Computed values

Task: estimate the r2SCAN+rVV10 result for calcium carbide (P4_2/mnm) (remark: without LO-TO splitting).
Answer: highest Γ-point phonon frequency 1949 cm-1
In experiments on CaC2 (I4/mmm), the highest zone-centre phonon is 1858 cm⁻¹ (Raman).

Q: What does r2SCAN+rVV10 give for FeAuF6 (R-3)?
A: The ΔE_f is -1.83 eV atom⁻¹.

Q: What does HSE06 give for Ge3As4 (P-43m)?
A: The theoretical bandgap energy is 0.66 eV.

Q: What does r²SCAN give for ordered WTiSi1.5Ge0.5 (Pm)?
A: The electron-phonon coupling constant λ is 0.438 and the mean free path of electrons at 300 K is 5.729 nm.

Task: estimate the r²SCAN result for HfSnO4 (P2/c).
Answer: softest optical mode frequency at q = 0 (negative if unstable) 110.0 cm-1, directionally averaged lattice thermal conductivity κ_L at 300 K 16.46 W m-1 K-1 and lattice thermal conductivity (κ_xx + κ_yy + κ_zz)/3 at 300 K with one isotope per element 16.62 W m-1 K-1

Q: What does PET-MAD-S 1.6 (machine-learned potential) give for WSiC2 (R3m)?
A: The ΔE_f is 0.21 eV atom⁻¹.

Task: estimate the PET-OMat-S (machine-learned potential) result for HgSe (P42/mnm).
Answer: ΔE_f -0.17 eV atom⁻¹
Experiment gives HgSe (F-43m) a formation enthalpy of -59.5 kJ/mol, or -0.308 eV/atom (298 K).

Task: estimate the TASK result for SrGeS2 (R-3m) (remark: doubtful).
Answer: hole effective mass (harmonic mean over directions) 0.551 m_e

Q: What does r²SCAN give for Sc2PSe (P4/mmm)?
A: The θ_D from the mean sound velocity is 481.9 K.

Q: What does r²SCAN give for Ag2TiCl6 (R-3)?
A: The mean atomic volume is 23.6 Å^3/atom.

Q: What does LDA give for TaMoS3Te (P3m1) ((0001) plane strained biaxially by -2%)?
A: The total magnetic moment per atom is 0.00 μB per atom.

Task: estimate the PBE0-1/3 result for PbSnSSe (R3m) (+2.4% biaxial strain in the (0001) plane).
Answer: strain energy 4.603 meV per atom and average in-plane stress (tensile positive) 1.762 GPa

Task: estimate the PBEsol result for LaInTe2 (R3m) (under uniaxial strain of +1% in the [11-20] direction).
Answer: softest optical mode frequency at q = 0 (negative if unstable) 51.47 cm-1

Q: What does evGW0@r2SCAN give for zinc oxide (P4_2/mnm)?
A: The theoretical min. direct gap is 2.736 eV.
When ZnO (P63mc) is measured, the band gap is 3.3 eV (298 K).

Task: estimate the r2SCAN+rVV10 result for TlNbOBr4 (C2) (+5.4% [010]/[100] shear strain).
Answer: average nearest-neighbour interatomic distance 2.437 Å, d_min(Nb–first shell) 1.766 Å and maximum distance from Nb to its first-shell neighbors 1.766 Å

Task: estimate the vdW-DF-cx result for Sc2RuPt (P4/mmm).
Answer: mean atomic volume 16.6 Å^3/atom

Task: estimate the r²SCAN result for FeAsSiO (P4mm) (remark: not the ground state; doubtful: the run may have ended in a false, metastable or unconverged electronic or spin state).
Answer: ΔE_f -0.26 eV atom⁻¹

Q: What does HSE06 give for PbCdSTe (P3m1)?
A: The theoretical bandgap energy is 1.39 eV.

Q: What does MS-B86bl give for Pb5C4Ge (I-4m2)?
A: The DOS near E_F (about ±0.2 eV) is 0.132 states/eV per atom.

Task: estimate the r²SCAN result for Pd3In (Pm-3m).
Answer: mean atomic volume 16.1 Å^3/atom

Task: estimate the r²SCAN result for NbNi5 (F-43m).
Answer: a-axis lattice constant 6.529 Å, crystal density 9.221 g/cc, average nearest-neighbour interatomic distance 2.434 Å, d_min(Nb–first shell) 2.708 Å and maximum distance from Nb to its first-shell neighbors 2.827 Å

Task: estimate the r2SCAN-L result for Mg3Sc2Fe (P4/mmm).
Answer: ΔE_f -0.08 eV atom⁻¹

Task: estimate the DD-r2SCANH result for CdBeSSe (Pmn2_1).
Answer: theoretical min. direct gap 3.532 eV

Task: estimate the r²SCAN result for BiFeB2O6 (R-3) (same cell size and shape as YFeB2O6).
Answer: softest optical mode frequency at q = 0 (negative if unstable) 115.5 cm-1